{"formula": "CuAlS₂", "sg": "Cm", "xc": "DFT (PBEsol)", "volume [Å³ per atom]": 18.2, "measured": "CuAlS2 (I-42d): volume 18.57 Å³/atom (diffraction)"}
{"formula": "LiTiRhPb", "sg": "F4̄3m", "xc": "rVV10", "volume [Å³ per atom]": 16.7}
{"formula": "Sn4C2TeSe", "sg": "P-6m2", "xc": "MS1", "volume [Å³ per atom]": 20.1}
{"formula": "BeAs2", "sg": "C2/c", "case": "at 4 GPa", "xc": "TM", "volume [Å³ per atom]": 17.7}
{"formula": "In3NAsSb", "sg": "Cm", "case": "Cm order with 67% unlike pairs", "xc": "r2SCAN meta-GGA", "volume [Å³ per atom]": 25.3}
{"formula": "pseudocubic CdIn₂Se₄", "xc": "HSE06 hybrid DFT", "volume [Å³ per atom]": 29.5}
{"formula": "TaRhAu", "sg": "I4mm", "xc": "DFT (PBEsol)", "volume [Å³ per atom]": 16.0}
{"formula": "Ti3Rh2Cu2Al", "sg": "Pmm2", "case": "+2.4% biaxial strain in the (001) plane", "xc": "r2SCAN meta-GGA", "volume [Å³ per atom]": 14.8}
{"formula": "In₆PSb₅", "sg": "Pmmm", "xc": "r2SCAN meta-GGA", "volume [Å³ per atom]": 25.9}
{"formula": "PrSCl", "sg": "P4/nmm", "xc": "r2SCAN meta-GGA", "volume [Å³ per atom]": 22.8}
{"formula": "TiZr2Cu", "sg": "P4mm", "xc": "r2SCAN meta-GGA", "volume [Å³ per atom]": 18.7}
{"formula": "CaMn2Sb2", "sg": "P-3m1", "case": "+2% biaxial strain in the (0001) plane", "xc": "DFT (PBEsol)", "remark": "not the ground state", "volume [Å³ per atom]": 23.3}
{"formula": "Cd6HgSe7", "sg": "R3m", "xc": "r2SCAN meta-GGA", "volume [Å³ per atom]": 29.0}
{"formula": "Ta3WB3", "sg": "R3m", "case": "+2.25% uniaxial strain along [0001]", "xc": "r2SCAN meta-GGA", "volume [Å³ per atom]": 13.0}
{"formula": "MgCd₄Zn₂Te₇", "sg": "Imm2", "xc": "PET-MAD-S 1.6 (machine-learned potential)", "volume [Å³ per atom]": 33.0}
{"formula": "Sn₂HfCl₈", "sg": "C2/m", "xc": "rev-vdW-DF2", "volume [Å³ per atom]": 28.5}
{"formula": "La2YScO6", "sg": "P-6m2", "case": "-2% uniaxial strain along [0001]", "xc": "PET-OMat-S (machine-learned potential)", "volume [Å³ per atom]": 19.6}
{"formula": "fcc Ar", "case": "at 4 GPa", "xc": "DFT-LDA", "volume [Å³ per atom]": 23.5}
{"formula": "MgGeO₃ ilmenite", "xc": "PET-OMAD-S (machine-learned potential)", "volume [Å³ per atom]": 9.8, "measured": "volume 9.67 Å³/atom (diffraction)"}
{"formula": "PbSnTeSe", "sg": "Pmm2", "case": "-1% uniaxial strain along [100]", "xc": "MS-B86bl", "volume [Å³ per atom]": 31.4}
{"formula": "Ta₈Re", "sg": "I4/mmm", "xc": "PET-OMat-S (machine-learned potential)", "volume [Å³ per atom]": 17.8}
{"formula": "D03 Cu₃Sn", "case": "at 8 GPa", "xc": "MACE-MPA-0 (machine-learned potential)", "volume [Å³ per atom]": 13.6, "measured": "Cu3Sn (Cmcm) at ambient pressure: volume 14.29 Å³/atom (293 K, diffraction)"}
{"formula": "Al₄As₃N", "sg": "Pm3̄m", "xc": "DFT (PBEsol)", "volume [Å³ per atom]": 16.0}
{"formula": "HgZn₂Cd₂STe₄", "sg": "P1", "xc": "PET-OMat-S (machine-learned potential)", "volume [Å³ per atom]": 31.3}